Crystal, Space group, System, Functional, Remark, Maximum local spin moment [μ_B], experimental value
CsHgVF6, Imma, -, r2SCAN, -, 1.800, -
As2V2O7, P21/c, -, r2SCAN, -, 2.600, -
scacchite (MnCl2), R-3m, -, LDA+U, not the ground state, 4.599, -
GdFe2Ni6Si3, C2/c, -, PBE+U, -, 6.910, -
EuIr2As2, P3221, -, PBE+U, -, 6.720, -
MgFe5O8, Imm2, -, PBE+U, -, 4.300, -
NiBr2, P-3m1, C2/m symmetry prior to optimization, LDA (VWN), -, 1.340, NiBr2 (R-3m): ordered moment = 2 μB (for Ni)
AgCrP2Se6, C2, -, rev-vdW-DF2, -, 2.848, -
NaFeF3, Cmcm, -, PBE+U, -, 3.657, "NaFeF3 (Pnma): ordered moment = 4.242 μB (for Fe, powder neutron diffraction)"
Fe3CoPtNi, P3m1, -, LDA, -, 2.426, -
HfVO4, P-4m2, at 3 GPa, PBE, -, 1.045, -
Zn2CrMnF10, P21/c, -, r2SCAN, -, 3.760, -
InVP2Cl2, Pm, -, PBE+D3(BJ), -, 1.749, -
NiMn, P4/mmm, under uniaxial strain of -0.75% in the [001] direction, PBE, -, 2.790, -
Ca2CdCr3O9, P21/m, -, r2SCAN, -, 2.280, -
CrN, I4/mmm, -, HSE06, -, 2.695, "CrN (orthorhombic, Pnma): ordered moment = 2.4 μB (for Cr)"
Cs3CoBr5, I4/mcm, "+2% (001) biaxial strain, out-of-plane dimension fixed", rSCAN, -, 2.463, -
Co2VMoO8, C2/m, -, r2SCAN, -, 2.740, -
MnGeS2, C2/m, -, TPSS, -, 4.215, -
CrSnO4, Cmmm, -, BLYP, -, 1.975, -
VSe2, -, sheet, HSE06, -, 1.274, -
CrAsPO7, P21, -, r2SCAN, -, 2.100, -
CdCuF4, P4/mmm, -, r2SCAN, not the ground state, 0.734, -
Ba4Sc2Fe2O9, Fmmm, -, r2SCAN, -, 3.440, -